DFT results

Ga5CuTe8 (#111) by ωB97X => calculated minimum direct band gap 5.242 eV
AgSn2 (Fm-3m), +1.6% biaxial strain in the (111) plane, other dimensions held by vdW-DF => calculated Eg 0.0 eV
MgMoN2 (P63/mmc) by DFT (PBEsol) => softest optical mode frequency at q = 0 (negative if unstable) 121.7 cm^-1, average high-frequency dielectric constant 11.51, long-wavelength refractive index n∞ averaged over polarisation directions 3.392
La3As2Te (Immm) by HSE06 hybrid DFT => softest optical mode frequency at q = 0 (negative if unstable) 69.86 cm^-1
Pb4GeSn3 (#38), -0.8% biaxial strain in the (010) plane by HSE06 hybrid DFT => average volume per atom 36 Å3/atom
MgCaS2 (#63) by DFT (PBEsol) => softest optical mode frequency at q = 0 (negative if unstable) 82.54 cm^-1, average high-frequency dielectric constant 4.971, long-wavelength refractive index n∞ averaged over polarisation directions 2.229
elpasolite CuKCs2F6, -1.6% biaxial strain in the (111) plane by MACE-MPA-0 (machine-learned potential) => average volume per atom 19 Å3/atom
Ca4RbP2As (#123) by DFT-LDA => calculated minimum direct band gap 0.722 eV
La2ZnNiSb2 (P-6m2) by r2SCAN meta-GGA => (ρλ)_c 188.4 10⁻¹⁶ Ω m²
Pb4S3Se3Te2 (P3m1) by rVV10 => softest optical mode frequency at q = 0 (negative if unstable) -55.90 cm^-1
AlIn4As4Sb (#160) by HISS => calculated Eg 0.9 eV
Al2Ga2B3P7 (#119), on the lattice of Ga2Al2B3As7 by DFT (PBEsol) => calculated minimum direct band gap 0.871 eV
InAl3AsSb3 (R3m) by DFT (PBEsol) => Voigt–Reuss–Hill shear modulus 27.15 GPa, VRH Young's modulus 69.60 GPa, C11 92.54 GPa, C12 35.29 GPa, C13 29.83 GPa, C33 104.2 GPa
Al5RhZr (#123) by HISS (remark: without LO-TO splitting) => top zone-centre optical mode 363 cm^-1
AlNbTi (#44) by HISS => DOS within ~0.2 eV of EF 0.612 states/eV per atom, mean Fermi speed 4.015 10⁵ m/s
GaPSSe3 (P1) by DFT (PBEsol) => average volume per atom 25 Å3/atom
SnMgSSe (P-4m2) by HISS+SOC => average volume per atom 30 Å3/atom
Ga2AlRh3Ir3Sc3 (#44) by BEEF-vdW => DOS within ~0.4 eV of EF 0.279 states/eV per atom, enthalpy of mixing ΔH_mix from the F-43m end members ScIrRhGa and ScIrRhAl -1.127 meV atom⁻¹
Zn3AuCu2 (#123), on the lattice of Pt2AuZn3 by HSE06 hybrid DFT => calculated Eg 0.0 eV
Zr2AgZn (P4/mmm) by LDA (VWN) => DOS within ~0.2 eV of EF 0.974 states/eV per atom, mean Fermi speed 3.382 10⁵ m/s
tungsten(IV) oxide (#225) by DFT-LDA => DOS within ~0.2 eV of EF 1.330 states/eV per atom, mean Fermi speed 2.206 10⁵ m/s
lead(II) metasilicate (#221), -3% biaxial strain in the (001) plane by r2SCAN meta-GGA => average volume per atom 10 Å3/atom [measured: unstrained PbSiO3 (P2/c): volume 14.93 Å³/atom (diffraction)]
Al2TiMg5 (#21) by DFT (PBEsol) => magnetic moment per atom 0.1 μB/atom
YTiMoIr2 (I-4m2) by r2SCAN meta-GGA => crystal density 10.66 g cm⁻³, average distance from each atom to its closest neighbor 2.673 Å, unit-cell parameter a 4.305 Å, unit cell dimension c 10.38 Å, average of the 4 shortest interatomic distances from the Mo site 2.514 Å